* Mo3Pt3Co2 [Pmm2]: MACE-MPA-0 (machine-learned potential) volume 14 Å³ per atom
* Li₂HgSiSe₃Te [Cc]: DFT-PBEsol heat of formation -0.6 eV atom⁻¹
* Pb₃S₂Te [C2/c]: optPBE-vdW directionally averaged hole effective mass (harmonic mean) 0.165 m_0
* SrGeSb2O8 [C2/m]: DFT (r2SCAN) heat of formation -1.8 eV atom⁻¹
* Sc₃IrRhPb [I4/mmm], ordered, space group I4/mmm, 100% unlike pairs: DFT (r2SCAN) mean density of states in a window of roughly ±0.4 eV centred on E_F 0.517 states/eV per atom
* RuAg2CuO4 [P2/m], on the lattice of FeAg2CuO4: DFT (r2SCAN) magnetization M 0.2 Bohr magnetons per atom
* TaGe₂ [Pnma]: SCAN reflectance at 589 nm 41.51 %, refractive index at 589 nm 4.016, extinction coefficient k at 589 nm 1.518, refractive index at 193 nm 1.656, extinction coefficient k at 193 nm 3.391
* ZrCuAl [Imma], -3% uniaxial strain along [010]: DFT-PBEsol volume 16 Å³ per atom
* CdZn₂BiSb [P3̄m1], biaxially strained by -1.5% in the (0001) plane, cell otherwise fixed: DFT-PBEsol mean density of states in a window of roughly ±0.2 eV centred on E_F 0.341 states/eV per atom, elastic strain energy 4.832 meV/atom, average of the two in-plane principal stresses (tension taken as positive) -1.988 GPa
* Hf₃B₂N [P3̄m1]: optPBE-vdW theoretical energy gap 0.0 eV
* ordered Hg₀.₂Zn₀.₈Se₀.₂Te₀.₈ [Cm], 6 GPa: DFT (r2SCAN) directionally averaged hole effective mass (harmonic mean) 0.380 m_0
* SrPtH₄ [Immm]: revTPSS heat of formation -0.4 eV atom⁻¹
* MgSb₄Te₇ [P3̄m1]: r²SCAN+rVV10 effective mass of electrons 0.16 m_0
* NiAgAl₃ [Cm]: PET-OMat-S (machine-learned potential) bulk elastic modulus 98 GPa
* Pb₂MgS₃ [Amm2]: SevenNet-0 (machine-learned potential) heat of formation -0.7 eV atom⁻¹
* W2Ir3Pt3 [P-6m2]: SevenNet-l3i5 (machine-learned potential) bulk elastic modulus 304 GPa
* marcasite-type NiSe₂ [Pnnm]: rMS-RPBEl volume 18 Å³ per atom [observed: NiSe2 (Pa-3): volume = 17.65 Å³/atom (diffraction)]
* Sc₆CrIr₅ [Immm]: DFT (r2SCAN) theoretical energy gap 0.0 eV
* PdNb₂S₆ [C2/m]: rVV10 volume 20 Å³ per atom
* LaMnRuP₂ [C2]: SevenNet-l3i5 (machine-learned potential) isotropic shear modulus μ (Hill approximation) 33.97 GPa, Young's modulus E in the Hill approximation 90.36 GPa, highest Gamma-point phonon wavenumber of the calculated cell 366.5 cm⁻¹, ΔE relative to the I4̄m2 configuration -21.29 meV/atom, Voigt-Reuss-Hill Poisson ratio ν_VRH 0.330, longitudinal sound speed in the polycrystalline material 4.408 km s⁻¹
* CaYPTe [R3m]: DFT-PBEsol volume 26 Å³ per atom
* MoMnFeAl [F-43m]: DFT (r2SCAN) theoretical energy gap 0.0 eV
* Rh₇Ag [Fm3̄m]: DFT (LDA) mean density of states in a window of roughly ±0.2 eV centred on E_F 1.604 states/eV per atom
* Li₂BaCrO₄ [I4̄2m]: AM05+U magnetization M 0.2 Bohr magnetons per atom
* MnCo₂Ni₈ [C2/m]: DFT-PBEsol volume 11 Å³ per atom
* In₄Al₃NAs₆ [R3m], biaxially strained by +4.5% in the (0001) plane, cell otherwise fixed: PET-OMAD-S+D3(BJ) (machine-learned potential) elastic strain energy 42.34 meV/atom, average of the two in-plane principal stresses (tension taken as positive) 5.912 GPa
* C₂₈H₂₀F₄N₆ [P2₁/m], 3 GPa: HSE06+D3(BJ) theoretical smallest valence-to-conduction band gap at the same k-point 0.247 eV [observed: C28H20F4N6 (P21/m) at ambient pressure: optical gap = 0.81 eV (optical charge-transfer band)]
* Mg2ZrCrN4 [P2/m]: PET-OMat-S (machine-learned potential) bulk elastic modulus 177 GPa
* NiCo₆Ge [P6̄m2]: DFT (r2SCAN) longitudinal sound speed in the polycrystalline material 5.279 km s⁻¹, transverse wave speed c_T in a polycrystalline solid 2.272 km s⁻¹, Debye temperature Θ_D from the average sound velocity 343.5 K
* VAl₄ [Im3̄m]: DFT-PBEsol magnetization M 0.2 Bohr magnetons per atom
* AgTaO₃ [Pm3̄m]: DFT (r2SCAN) effective mass of electrons 0.36 m_0
* AuCu₂Sn₃ [P6₃/mmc]: SevenNet-0 (machine-learned potential) bulk elastic modulus 77 GPa